Simulation summary

crystal & space group & case & method & remark & result & experiment \\
\hline
Na2CaHfTe4 & P2/m & - & r²SCAN & - & calculated smallest direct gap 0.570 eV & - \\
Hg3AsI3 & Pm & - & HSE06 & - & calculated smallest direct gap 1.016 eV; hole mass (harmonic mean over directions) 0.165 m_e & - \\
C5H5BO4 & P21/c & - & LDA & - & calculated smallest direct gap 2.444 eV & - \\
Sc$_{2}$H$_{2}$FBr$_{3}$ & #156 & shear strain of +2.25% between the [11$\bar{2}$0] and [0001] directions & HSE06+D3 & - & calculated smallest direct gap 4.109 eV; energy relative to the unstrained cell 0.247 meV/atom; shear stress 0.072 GPa & - \\
HfZrSeO$_{5}$ & #6 & uniaxial strain ∥ [010]: -1% & r2SCAN50 & - & calculated smallest direct gap 4.416 eV & - \\
UCdO$_{4}$ & #65 & under uniaxial strain of +2.4% in the [001] direction, other dimensions fixed & BEEF-vdW & - & calculated smallest direct gap 1.931 eV & - \\
Te$_{2}$O$_{3}$F$_{2}$ & #2 & under uniaxial strain of +3.6% in the [100] direction, other dimensions fixed & HSE06+D3(BJ) & - & calculated smallest direct gap 4.813 eV; median energy of the optical transitions 8.373 eV & - \\
C$_{26}$H$_{17}$F$_{2}$NO$_{4}$ & #2 & - & r2SCAN+D3(BJ) & - & calculated smallest direct gap 3.093 eV & - \\
MgPb$_{4}$Se$_{4}$Te & #107 & - & HSE06 & - & calculated smallest direct gap 0.885 eV & - \\
NaZrPO5 & C2/c & +3.6% biaxial strain in the (001) plane, other dimensions held & HSE06 & - & calculated smallest direct gap 5.829 eV; median energy of the optical transitions 11.53 eV & - \\
SbAlF$_{6}$ & #148 & - & DSH & - & calculated smallest direct gap 8.183 eV & - \\
cubic BaTiO$_{3}$ & - & - & HSE06 & - & calculated smallest direct gap 3.267 eV & band gap 3.41 eV (thermal gap from high-temperature equilibrium conductivity (above 600 C), conductivity minimum vs PO2) \\
ordered In$_{0.25}$Ga$_{0.75}$Sb$_{0.75}$As$_{0.25}$ & #160 & uniaxial strain ∥ [11$\bar{2}$0]: -2% & r²SCAN & doubtful: the gap is so narrow that the bands may be crossed or inverted & calculated smallest direct gap 0.142 eV & - \\
Ba2Cu2Cd2S5 & C2/m & - & DD-RSH-CAM & - & calculated smallest direct gap 2.719 eV & band gap 2.21 eV (UV-vis diffuse reflectance) \\
Al$_{2}$Se$_{3}$S$_{2}$ & #8 & uniaxial strain ∥ [010]: +1% & HSE06 & - & calculated smallest direct gap 2.997 eV; energy relative to the unstrained cell 0.661 meV/atom; uniaxial stress, positive in tension 0.911 GPa & - \\
NaSr$_{2}$Fe$_{2}$N$_{3}$ & #15 & uniaxial strain ∥ [100]: -1.5% & HSE06 & - & calculated smallest direct gap 1.782 eV; largest spin moment on one atom 3.067 μB & - \\
MgIn2Se4 & Fd-3m & - & HSE03 & - & calculated smallest direct gap 1.720 eV & - \\
Rb$_{2}$TeBr$_{2}$Cl$_{2}$I$_{2}$ & #12 & uniaxial strain ∥ [010]: -1.5% & MN12-SX & - & calculated smallest direct gap 2.718 eV & - \\
ordered Mg$_{0.6}$Hg$_{0.2}$Zn$_{0.2}$Se & #160 & - & vdW-DF-C09 & - & calculated smallest direct gap 0.828 eV & - \\
ordered SnS$_{0.2}$Se$_{0.6}$Te$_{0.2}$ & #107 & under uniaxial strain of +2% in the [001] direction, other dimensions fixed & HSE06 & - & calculated smallest direct gap 0.325 eV; energy relative to the unstrained cell 2.409 meV/atom; uniaxial stress, positive in tension 1.319 GPa & - \\
BaAs$_{2}$O$_{6}$ & #15 & uniaxial strain ∥ [001]: +1.5% & HSE06 & - & calculated smallest direct gap 4.929 eV; energy relative to the unstrained cell 1.265 meV/atom; uniaxial stress, positive in tension 2.029 GPa & - \\
C26H10F2N4S2 & P-1 & at 4 GPa & optB86b-vdW & - & calculated smallest direct gap 0.503 eV & - \\
ordered Hf$_{0.75}$Zr$_{0.25}$O$_{2}$ & #166 & pressure: 15 GPa & PBEsol & - & calculated smallest direct gap 3.816 eV & - \\
NaLiBeGeSe4 & I-4 & +1% uniaxial strain along [001] & HSE06 & - & calculated smallest direct gap 3.464 eV; hole mass (harmonic mean over directions) 0.612 m_e; energy relative to the unstrained cell 0.106 meV/atom; uniaxial stress, positive in tension 0.164 GPa & - \\
SrPdBi$_{2}$O$_{6}$ & #146 & - & HSE06 & - & calculated smallest direct gap 2.236 eV; hole mass (harmonic mean over directions) 4.540 m_e & - \\
NaBaAgSnS4 & I-4 & - & HSE06 & - & calculated smallest direct gap 2.789 eV; hole mass (harmonic mean over directions) 0.990 m_e & - \\
SiO$_{2}$ & #230 & under biaxial strain of +0.75% in the (111) plane & HSE06 & - & calculated smallest direct gap 7.388 eV & unstrained SiO2 (P42/mnm): optical gap 8.75 eV (single crystal, 290 K, optical absorption threshold) \\
C$_{7}$H$_{8}$N$_{4}$S & #4 & under biaxial strain of -3% in the (001) plane & HSE06+D3 & - & calculated smallest direct gap 3.839 eV & - \\
In$_{6}$WO$_{12}$ & #148 & shear strain of +5.4% between the [1$\bar{1}$00] and [0001] directions & PBE0@PBE & - & calculated smallest direct gap 4.344 eV & - \\
InB3N4 & Amm2 & +1.5% biaxial strain in the (010) plane & LDA & - & calculated smallest direct gap 0.991 eV & - \\
ordered Cs$_{0.5}$Rb$_{1.5}$PF$_{5}$ & #25 & - & BEEF-vdW & - & calculated smallest direct gap 4.607 eV & - \\
willemite-II Si$_{3}$N$_{4}$ & - & +1.5% biaxial strain in (001), no Poisson relaxation & PBE0@PBE & - & calculated smallest direct gap 6.304 eV & unstrained Si3N4 (cubic spinel, Fd-3m): band gap 4.8 eV (powder, soft X-ray absorption and emission spectroscopy) \\